DFT results

compound	space group	system	method	result	measured
GeSiN₂O	Cm, monoclinic	ε_[010] = +3%, uniaxial	PBE	unit-cell edge length a 5.615 Å; lattice constant b 9.442 Å; c-axis length 5.014 Å; ρ 3.617 g/cc; mean nearest-neighbour (NN) spacing 1.730 Å; minimum first-shell distance around Si 1.662 Å	-
niobium molybdenum sulfide NbMoS₄	-	free-standing 2D crystal	PBEsol	unit-cell edge length a 3.233 Å; lattice constant b 5.609 Å; mean nearest-neighbour (NN) spacing 2.409 Å; separation of the outermost nuclei along the surface normal 3.114 Å; minimum first-shell distance around Mo 2.401 Å; first-shell Mo bond distance (max.) 2.407 Å	-
barium yttrium tantalum oxide BaY₂Ta₂O₉	I4/mmm, tetragonal	under 4 GPa pressure	r2SCAN	unit-cell edge length a 3.932 Å; c-axis length 24.02 Å; ρ 7.343 g/cc; mean nearest-neighbour (NN) spacing 2.078 Å; average Ba-site bond length (12 nearest neighbors) 2.803 Å	-
paraelectric NbLiO₃	-	-	LDA	unit-cell edge length a 5.130 Å; c-axis length 13.56 Å; ρ 4.767 g/cc; mean nearest-neighbour (NN) spacing 1.936 Å; minimum first-shell distance around O 1.928 Å; first-shell O bond distance (max.) 1.968 Å	a = 5.138, c = 13.499 Å (diffraction); NbLiO3 (R3c): density = 4.64 g/cm³ (298 K)
zinc mercury selenide Zn₃HgSe₄	Pm, monoclinic	-	PBEsol	unit-cell edge length a 6.687 Å; lattice constant b 4.055 Å; c-axis length 7.059 Å; ρ 6.183 g/cc; mean nearest-neighbour (NN) spacing 2.464 Å; interaxial angle β in the conventional cell 90.05 deg	-
tantalum nitride TaN	P6₃/mmc, hexagonal	-	r2SCAN	unit-cell edge length a 2.952 Å; c-axis length 5.645 Å; ρ 15.20 g/cc; mean nearest-neighbour (NN) spacing 2.213 Å; minimum first-shell distance around N 2.213 Å; first-shell N bond distance (max.) 2.213 Å	a = 3.048, c = 4.918 Å (diffraction); TaN (phase not stated): density = 13.8 g/cm³ (given as specific gravity)
molybdenum rhenium sulfide Mo₃ReS₈	Pmm2, orthorhombic	(010) plane strained biaxially by +2%	PBE+D3(BJ)	unit-cell edge length a 3.196 Å; lattice constant b 11.94 Å; c-axis length 5.559 Å; ρ 5.717 g/cc; mean nearest-neighbour (NN) spacing 2.400 Å; minimum first-shell distance around Mo 2.401 Å	-
PbAg₂GeS₄	C2/m, monoclinic	-	PBE	unit-cell edge length a 12.69 Å; lattice constant b 3.850 Å; c-axis length 6.772 Å; ρ 6.368 g/cc; mean nearest-neighbour (NN) spacing 2.679 Å; interaxial angle β in the conventional cell 100.4 deg	-
ilmenite-type SnMnO₃	R3̄, rhombohedral	(0001) plane strained biaxially by +1.5%	PBE	unit-cell edge length a 5.500 Å; c-axis length 14.43 Å; ρ 5.840 g/cc; mean nearest-neighbour (NN) spacing 2.100 Å; minimum first-shell distance around Sn 2.091 Å; first-shell Sn bond distance (max.) 2.167 Å	unstrained SnMnO3 (R-3): a = 5.359, c = 14.505 Å (diffraction)
In₈P₇As	R3, rhombohedral	ε_[0001] = -1.2%, uniaxial	r2SCAN	unit-cell edge length a 10.30 Å; c-axis length 12.40 Å; ρ 5.293 g/cc; mean nearest-neighbour (NN) spacing 2.535 Å; minimum first-shell distance around As 2.594 Å; first-shell As bond distance (max.) 2.679 Å	-
AlBN₂	Amm2, orthorhombic	-	PBE+D3(BJ)	unit-cell edge length a 5.995 Å; lattice constant b 2.782 Å; c-axis length 14.98 Å; ρ 2.625 g/cc; mean nearest-neighbour (NN) spacing 1.557 Å	-
naumannite (Ag₂Se)	-	(001) plane strained biaxially by -0.75%	r2SCAN	unit-cell edge length a 4.416 Å; lattice constant b 7.015 Å; c-axis length 7.776 Å; ρ 8.127 g/cc; mean nearest-neighbour (NN) spacing 2.656 Å; minimum first-shell distance around Ag 2.646 Å	Ag2Se (P212121): a = 4.333, b = 7.062, c = 7.764 Å (diffraction, on the paper's own axes); unstrained Ag2Se (naumannite, P212121): density = 8.24 g/cm³ (calculated from X-ray cell)
AuGaTe2	R-3m	at 1 GPa	PBE	unit-cell edge length a 4.129 Å; c-axis length 19.92 Å; ρ 8.822 g/cc; mean nearest-neighbour (NN) spacing 2.900 Å; minimum first-shell distance around Au 2.898 Å; first-shell Au bond distance (max.) 2.898 Å	-
zirconium hafnium oxide ZrHfO₄	P4̄m2, tetragonal	-	PBE	unit-cell edge length a 3.612 Å; c-axis length 5.262 Å; ρ 8.074 g/cc; mean nearest-neighbour (NN) spacing 2.076 Å; minimum first-shell distance around Zr 2.079 Å; first-shell Zr bond distance (max.) 2.079 Å	-
Cd₅S₂Se₂Te	I4̄m2, tetragonal	ε_[001] = -3%, uniaxial	PBEsol	unit-cell edge length a 4.355 Å; c-axis length 29.13 Å; ρ 5.480 g/cc; mean nearest-neighbour (NN) spacing 2.600 Å; minimum first-shell distance around Se 2.630 Å; first-shell Se bond distance (max.) 2.633 Å	-
indium gallium aluminum antimonide InGaAlSb₃	P3m1, trigonal	ε_[112̄0] = +2.4%, uniaxial	PBEsol	unit-cell edge length a 4.434 Å; c-axis length 10.80 Å; ρ 5.124 g/cc; mean nearest-neighbour (NN) spacing 2.685 Å; minimum first-shell distance around Sb 2.645 Å; first-shell Sb bond distance (max.) 2.820 Å	-
lanthanum lead niobium oxide LaPb₂NbO₆	Amm2, orthorhombic	-	PBE	unit-cell edge length a 8.045 Å; lattice constant b 6.575 Å; c-axis length 7.062 Å; ρ 6.599 g/cc; mean nearest-neighbour (NN) spacing 2.086 Å	-
gallium aluminum antimonide Ga₃Al₂Sb₅	R3m, rhombohedral	(0001) plane strained biaxially by +3%	PBE	unit-cell edge length a 4.533 Å; c-axis length 53.12 Å; ρ 4.595 g/cc; mean nearest-neighbour (NN) spacing 2.700 Å; minimum first-shell distance around Al 2.700 Å; first-shell Al bond distance (max.) 2.749 Å	-
Ce3In	Pm-3m	-	PBEsol	unit-cell edge length a 4.695 Å; ρ 8.586 g/cc; mean nearest-neighbour (NN) spacing 3.320 Å; minimum first-shell distance around In 3.320 Å; first-shell In bond distance (max.) 3.320 Å	-
chromium iron aluminum germanide CrFeAl₂Ge₂	P4̄m2, tetragonal	-	PBEsol	unit-cell edge length a 3.891 Å; c-axis length 5.747 Å; ρ 5.860 g/cc; mean nearest-neighbour (NN) spacing 2.501 Å; minimum first-shell distance around Al 2.531 Å; first-shell Al bond distance (max.) 2.754 Å	-
MnSbS₃	R3̄, rhombohedral	(0001) plane strained biaxially by -0.8%	rVV10	unit-cell edge length a 6.388 Å; c-axis length 17.80 Å; ρ 4.321 g/cc; mean nearest-neighbour (NN) spacing 2.417 Å; minimum first-shell distance around S 2.358 Å; first-shell S bond distance (max.) 2.939 Å	-
gallium antimonide GaSb	-	ε_[111] = +1%, uniaxial	PBE	unit-cell edge length a 6.224 Å; ρ 5.277 g/cc; mean nearest-neighbour (NN) spacing 2.692 Å; minimum first-shell distance around Sb 2.692 Å; first-shell Sb bond distance (max.) 2.704 Å; mean transverse normal strain -0.189 %	unstrained GaSb (F-43m): a = 6.09 Å (single crystal, 300 K); unstrained GaSb (zincblende, F-43m): density = 5.614 g/cm³
Ge₄SSe₃	Pm, monoclinic	(001) plane strained biaxially by -1%	rev-vdW-DF2	unit-cell edge length a 4.329 Å; lattice constant b 3.803 Å; c-axis length 10.97 Å; ρ 5.144 g/cc; mean nearest-neighbour (NN) spacing 2.538 Å; minimum first-shell distance around Ge 2.436 Å	-
NaLiS2	P3m1	P3m1 order with 50% unlike pairs	PBE	unit-cell edge length a 4.268 Å; c-axis length 10.03 Å; ρ 1.974 g/cc; mean nearest-neighbour (NN) spacing 2.470 Å	-